DFT results

formula, space group, case, method, remark, theoretical VBM–CBM gap [eV], observed
CdSn2As2, R-3m, +4.5% shear strain between [11-20] and [1-100], HSE06, -, 0.0, -
cubic YbPdCu4 intermetallic, F-43m, -, optB88-vdW, 4f levels left out, 0.0, "band gap 0 eV (a metal, no gap)"
tetragonal BaMgAl intermetallic, I4/mmm, "ε_[110] = -2%, uniaxial", TM, -, 0.0, -
Janus SnSSe, P3m1, "ε_[11-20] = +2%, uniaxial", mTASK, -, 1.7, "SnSSe (alloy, P-3m1): band gap 1.59 eV (nanostructure, diffuse reflectance)"
cubic NbMnRuIr intermetallic, F-43m, "biaxial ε_∥ = -0.5%, (111) plane", HSE06, -, 0.0, -
monoclinic potassium thorium copper sulfide (K2ThCu2S4), C2/m, external pressure of 3 GPa, HISS, -, 2.2, K2ThCu2S4 (C2/m) at ambient pressure: band gap 2.17 eV (optical measurement)
hexagonal zirconium gallium carbide (Zr2GaC), P63/mmc, -, r2SCAN+rVV10, -, 0.0, -
monoclinic Fe2CoPt6Ni3 intermetallic, C2/m, -, PBEsol+SOC, -, 0.0, -
NbWSiC3, P3m1, +0.8% biaxial strain in the (10-10) plane, r2SCAN-L, -, 0.0, -
monoclinic calcium vanadium oxide (CaV2O6), C2/m, "ε_[001] = -0.5%, uniaxial", TPSSh, -, 3.9, -
rhombohedral zirconium telluride (ZrTe2), R-3m, "biaxial ε_∥ = +1%, (0001) plane", HSE06+D3(BJ), -, 0.0, -
CaMnBr5Cl, P1, -, LDA, -, 0.6, -
Al2ZnO4 spinel, Fd-3m, "biaxial ε_∥ = -1.5%, (001) plane", HSE06, -, 6.1, -
tetragonal ordered Rb0.5Na0.5LiTe, P4mm, -, PBEsol, -, 1.9, -
BeZn4S3Se2, R3m, -, HSE06, -, 2.8, -
cubic ordered W0.75Mo0.25, Fm-3m, -, HISS, -, 0.0, -